Task: estimate the DFT (PBEsol) result for the neutral cobalt self-interstitial (Coᵢ) in Al₂CuNiCo (space group P3m1) (30-atom supercell).
Answer: electronic DOS in a window of about ±0.4 eV centered on the Fermi energy 0.628 states/eV per atom

Task: estimate the HSE06 hybrid DFT result for Bi₂Zr₆Mg (101̄0) (space group P6̄2m) (film 6.7 angstroms in thickness).
Answer: computed band gap 0.00 eV

Q: What does r2SCAN meta-GGA give for MnHf₂B₂ (1 0 1) (space group P4/mbm) (film 7.3 angstroms in thickness)?
A: The electronic DOS in a window of about ±0.2 eV centered on the Fermi energy is 0.407 states/eV per atom, the near-E_F spin polarization is 9.66 % and the largest atomic spin magnetic moment is 3.811 μB.

Q: What does PBEsol+DMFT give for the neutral hydrogen interstitial (Hᵢ) in WNb₃O₆ (space group P1) (30-atom supercell) (remark: doubtful: the cells may differ in a second way, such as a distortion that only some of them made, so their differences needn't come from the stated change)?
A: The maximum long-time d-shell magnetic moment in the paramagnetic phase is 0.187 μB and the maximum equal-time d-shell moment is 1.544 μB.

Task: estimate the AM05 result for a carbon substitutional on phosphorus (C(P)) in Li₅PS (space group P4/mmm) (site fraction 1/8).
Answer: net μ_spin per cell 0.999 μB and largest atomic spin magnetic moment 0.482 μB

Task: estimate the DFT-LDA result for MnPdAl2 (space group P4/mmm) (remark: doubtful: it includes the strain energy of another functional's geometry).
Answer: formation enthalpy -0.54 eV/atom

Q: What does MACE-MPA-0+D3(BJ) (machine-learned potential) give for SnSrTeO₆ (space group P312)?
A: The shear modulus (VRH average) is 43.20 GPa, the polycrystalline Young's modulus (Hill) is 111.5 GPa, the elastic stiffness constant C11 is 207.4 GPa, the elastic stiffness constant C12 is 97.27 GPa, the elastic stiffness constant C13 is 45.29 GPa and the elastic stiffness constant C33 is 94.70 GPa.

Task: estimate the HSE06 hybrid DFT result for AuNbTi (0 0 1) (space group P4/nmm) (film 9.2 angstroms in thickness).
Answer: computed band gap 0.00 eV

Q: What does DFT (PBEsol) give for an oxygen substitutional on phosphorus (O(P)) (site 2 of 6) in GaB₅P₆ (space group P3m1) (O doping level: 16.7%)?
A: The electronic DOS in a window of about ±0.4 eV centered on the Fermi energy is 0.133 states/eV per atom.

Task: estimate the DFT (PBEsol) result for YMg₂As₂ (space group P3̄m1).
Answer: V/N 21.8 A^3/atom

Task: estimate the HSE06 hybrid DFT result for a slab model of the (110) surface of GaAuZr (approx. thickness 13 Å, Al instead of the outermost Ga) (remark: doubtful: this k-mesh is coarse for a metal).
Answer: WF 4.00 eV

Task: estimate the r2SCAN+D3(BJ)+SOC result for Hf₆C₃N₂O (space group P1̄).
Answer: electronic DOS in a window of about ±0.4 eV centered on the Fermi energy 0.222 states/eV per atom

Task: estimate the r2SCAN meta-GGA result for the (100) surface of Al6P5Sb (space group C2) (5.9 Å film).
Answer: ionisation energy 5.41 eV

Task: estimate the r2SCAN+SOC result for a germanium substitutional on aluminum (Ge(Al)) in AlRu₄Sc₂Mg (space group P4/mmm) (site fraction 1/4) (remark: doubtful: it includes the strain energy of another functional's geometry).
Answer: substitution energy 0.19 eV

Task: estimate the PET-OMat-S (machine-learned potential) result for AlAu₂Ag₄Cu₂ (space group Cm).
Answer: compression modulus 109 GPa

Task: estimate the r2SCAN+D3(BJ) result for Ga₃ZnSc₃Ge₂ (101̄0) (space group P6̄2m) (film 5.9 angstroms in thickness).
Answer: electronic DOS in a window of about ±0.2 eV centered on the Fermi energy 0.348 states/eV per atom

Q: What does r2SCAN+D3(BJ)+SOC give for AuScBaS₃ (space group Cmcm)?
A: The computed largest E_g near the Fermi energy is 1.491 eV and the computed highest occupied to lowest unoccupied eigenvalue gap is 1.491 eV.

Task: estimate the r2SCAN meta-GGA result for a neutral vacancy on the magnesium sublattice (V(Mg)) in C15b Ni₄LaMg (24-atom supercell).
Answer: mean outward relaxation of the nearest neighbours around the defect 0.018 Å and maximum atomic displacement in the host lattice 0.355 Å

Q: What does DFT (PBEsol) give for a neutral As-on-Al antisite (site 2 of 2) in GaAl2BAs4 (space group R3m) (32-atom cell, from the pure elements) (remark: doubtful)?
A: The formation energy E_f is 2.11 eV.

Task: estimate the MACE-MPA-0 (machine-learned potential) result for a neutral vacancy on the iodine sublattice (V(I)) (site 1 of 3) in La₆Ge₃I₅ (space group P1̄) (28-atom cell, chemical potentials of the pure elements).
Answer: formation energy E_f 3.18 eV

Q: What does SOGGA give for Sn substituting for Ga (site 2 of 2) in Ga3Al5P8 (space group Amm2) (1 in 6) (remark: doubtful: it includes the strain energy of another functional's geometry)?
A: The substitution energy is 1.49 eV.

Q: What does DD-r2SCANH give for a phosphorus substitutional on oxygen (P(O)) in zircon-type VLuO₄ (space group I4₁/amd) (P doping level: 12.5%)?
A: The computed largest E_g near the Fermi energy is 2.495 eV, the computed highest occupied to lowest unoccupied eigenvalue gap is 2.495 eV, the net μ_spin per cell is 1 μB and the largest atomic spin magnetic moment is 0.427 μB.
In the lab, undoped VLuO4 (I41/amd) shows a band gap of 3.87 eV (luminescence excitation spectra).

Task: estimate the r2SCAN meta-GGA result for a neutral N vacancy (site 1 of 3) in PbN3Cl (space group P21/m) (40-atom cell, from the pure elements).
Answer: formation energy E_f 0.18 eV

Task: estimate the HISS result for In₂PdSc (space group C2/m).
Answer: electronic DOS in a window of about ±0.4 eV centered on the Fermi energy 0.447 states/eV per atom

Task: estimate the HSE06 hybrid DFT result for Y2OS2 (space group P21/c).
Answer: computed largest E_g near the Fermi energy 3.577 eV and computed highest occupied to lowest unoccupied eigenvalue gap 3.577 eV

Task: estimate the DD-r2SCANH result for an antimony substitutional on phosphorus (Sb(P)) (site 3 of 3) in Al₇P₃As₄ (space group Cm) (Sb doping level: 16.7%).
Answer: computed largest E_g near the Fermi energy 2.129 eV and computed highest occupied to lowest unoccupied eigenvalue gap 2.129 eV

Task: estimate the r2SCAN meta-GGA result for a cobalt substitutional on molybdenum (Co(Mo)) (site 1 of 2) in β′-MoO₃ (site fraction 1/8).
Answer: computed largest E_g near the Fermi energy 1.023 eV and computed highest occupied to lowest unoccupied eigenvalue gap 1.023 eV
When MoO3 (Pnma) is measured, the band gap is 3.1 eV (n-type).

Q: What does PBEsol+DMFT give for Mg6CrNiO8 (space group P4/mmm)?
A: The maximum long-time d-shell magnetic moment in the paramagnetic phase is 3.856 μB and the maximum equal-time d-shell moment is 3.919 μB.

Task: estimate the SCAN result for an arsenic substitutional on sulfur (As(S)) in NiRb₂S₂ (space group Immm) (As doping level: 25%).
Answer: net μ_spin per cell 1 μB and largest atomic spin magnetic moment 0.408 μB

Task: estimate the MACE-MPA-0 (machine-learned potential) result for Pt₅Co (0 1 0) (space group Cmmm) (film 11.6 angstroms in thickness).
Answer: γ_surf 1.86 J m-2

Task: estimate the DFT (PBEsol) result for Mo₆Nb₅Ti (0 0 1) (space group Immm) (film 13.5 angstroms in thickness).
Answer: WF 4.62 eV

Task: estimate the r2SCAN meta-GGA result for AgPt₄ (1 0 1) (space group I4/m) (film 9.9 angstroms in thickness).
Answer: electronic DOS in a window of about ±0.2 eV centered on the Fermi energy 1.301 states/eV per atom